Computed values

At the PBEsol+U level, orthorhombic ZnBaOS [Cmcm, orthorhombic] (-3% [100] uniaxial strain, lateral dimensions fixed) shows a ΔE vs. the undeformed cell of 7.965 meV per atom and a uniaxial stress σ (positive in tension) of -4.641 GPa. At the PBEsol+D3(BJ) level, monoclinic CdPTe3 [C2/m, monoclinic] (remark: doubtful: it includes the strain energy of another functional's geometry) shows a formation energy from the elements of 0.02 eV per atom. At the PBE level, RuCoNiSi6 [P3m1] (+1.5% biaxial strain in the (0001) plane) shows an ε⊥ (normal to the (0001) plane) of -1.278 %. At the PBEsol level, rhombohedral Li2SnMoO6 (lithium tin molybdenum oxide) [R3, rhombohedral] shows a mh* (harmonic average over directions) of 1.704 m0. At the PBE+D3(BJ) level, trigonal Ga2In2S3Se [P3m1, trigonal] shows a lattice parameter a of 3.765 angstrom, a lattice parameter c of 16.00 angstrom, a volumetric mass density of 4.602 g/cc, an average nearest-neighbor distance ⟨dNN⟩ of 2.475 angstrom, a shortest Ga nearest-neighbour distance of 2.393 angstrom and a largest Ga–ligand distance in the first coordination shell of 2.455 angstrom. At the LAK level, a 2D slab of Sn2STe (in-plane εxx = εyy = +1%) shows a ΔE vs. the undeformed cell of 1.806 meV per atom and a mean in-plane stress (σxx + σyy)/2 (negative in compression) of 0.569 N/m. At the LDA level, monoclinic Cs2FeGaS4 (cesium iron gallium sulfide) [C2, monoclinic] (biaxially strained by -1.5% in the (001) plane) shows a maximum local spin moment of 3.290 μ_B, a ΔE vs. the undeformed cell of 1.824 meV per atom and a mean in-plane stress (negative in compression) of -0.651 GPa. According to PET-OMAD-S (machine-learned potential), monoclinic intermetallic Ag3Cu3Sn2 [Pm, monoclinic] has a bulk modulus K of 103 GPa. According to PBE, tetragonal Ga4PAs3 [I-42m, tetragonal] (biaxially strained by -4.5% in the (001) plane, cell otherwise fixed) has an average nearest-neighbor distance ⟨dNN⟩ of 2.359 angstrom, a shortest P nearest-neighbour distance of 2.330 angstrom and a largest P–ligand distance in the first coordination shell of 2.330 angstrom. At the r2SCAN level, rhombohedral Hf4Ti3N7 (hafnium titanium nitride) [R-3m, rhombohedral] (+4.5% strain applied along the [0001] axis) shows an average lateral strain of -1.206 %. According to PBE, trigonal GeSi2 [P-3m1, trigonal] has a mh* (harmonic average over directions) of 0.164 m0. At the r2SCAN level, rhombohedral CuSnF6 (copper tin fluoride) [R-3, rhombohedral] shows a total magnetic moment per atom of 0.12 Bohr magnetons per atom. At the rev-vdW-DF2 level, orthorhombic BN [Fmm2, orthorhombic] (-1.2% strain applied along the [100] axis) shows a mean atomic volume of 8.9 Å^3/atom. In experiments on unstrained BN (F-43m), the volume is 5.91 Å³/atom (diffraction). At the PBEsol level, monoclinic intermetallic Co3Al4 [Cm, monoclinic] shows a calculated bandgap energy of 0.00 eV. According to PBEsol, monoclinic intermetallic WMo2Pt6 [C2/m, monoclinic] has an average DOS within approximately ±0.2 eV of the Fermi level of 0.548 states/eV per atom. According to HSE06, orthorhombic PbTiO3 (lead titanium oxide) [Amm2, orthorhombic] has a calculated bandgap energy of 3.29 eV.